DFT results

Within HSE06@PBE, rutile-type silica is found to have a calculated direct band gap of 7.160 eV. As measured, it has an optical gap of 8.75 eV (single crystal, 290 K, optical absorption threshold).
Within DFT (PBEsol), the (100) surface of HfZr3N4 in Imm2 (4.7 Å film) is found to have an electronic DOS in a window of about ±0.2 eV centered on the Fermi energy of 0.660 states/eV per atom.
Within DFT (r2SCAN), perovskite lanthanum scandate is found to have a calculated widest band gap in the vicinity of the Fermi level of 4.545 eV and a calculated electronic gap between occupied and empty levels of 4.545 eV. In the lab, it shows a band gap of 6.0 eV (onset of optical conductivity).
A nanosheet of Nb1 S1 Se1 in No. 186 (4-layer-thick film) was studied in DFT (r2SCAN), where its calculated Eg equals 0.00 eV.
Within DFT (LDA), the (11-20) surface of Ga5PAs4 in R3m (4.0 Å film) is found to have an EA of 3.80 eV.
the zinc silicon nitride(11-20) surface in No. 160 (6.2 Å slab) was studied in DFT (LDA), where its calculated Eg equals 1.52 eV.
the Mo1 Si4 W1(110) surface in No. 67 (3.9 Å slab) was studied in PET-OMAD-S (machine-learned potential), where its γ_surf equals 2.79 J/m².
Within DFT (LDA), the (0001) surface of hcp Fe in P63/mmc (5.7 Å film) (remark: doubtful) is found to have an electronic DOS in a window of about ±0.2 eV centered on the Fermi energy of 1.212 states/eV per atom.
The (110) surface of Ba2S3 in I41md (8.3 Å film) was studied in rSCAN, where its EA equals 2.22 eV.
Al3 In1 N4 in No. 156 was studied in DFT (PBEsol), where its unit-cell parameter a equals 3.206 Å and its lattice parameter c equals 20.92 Å.
A Zr dopant on a Ti site (Zr_{Ti}) in Hf1 O6 Sr2 Ti1 in No. 87 (1-in-4 replacement) was studied in DFT (PBEsol), where its unit-cell parameter a equals 5.631 Å, its lattice parameter c equals 8.117 Å, its mean distance between the dopant and its 6 nearest neighbours equals 2.058 Å and its ΔV_atom/V_atom equals 2.004 %.
A neutral H interstitial in Cu2InAlO4 in C2/m (under -0.5% of biaxial strain in the (001) plane (on the ordered crystal's own axes), 32-atom cell, from the pure elements) was studied in DFT (PBEsol), where its E_form equals 0.68 eV.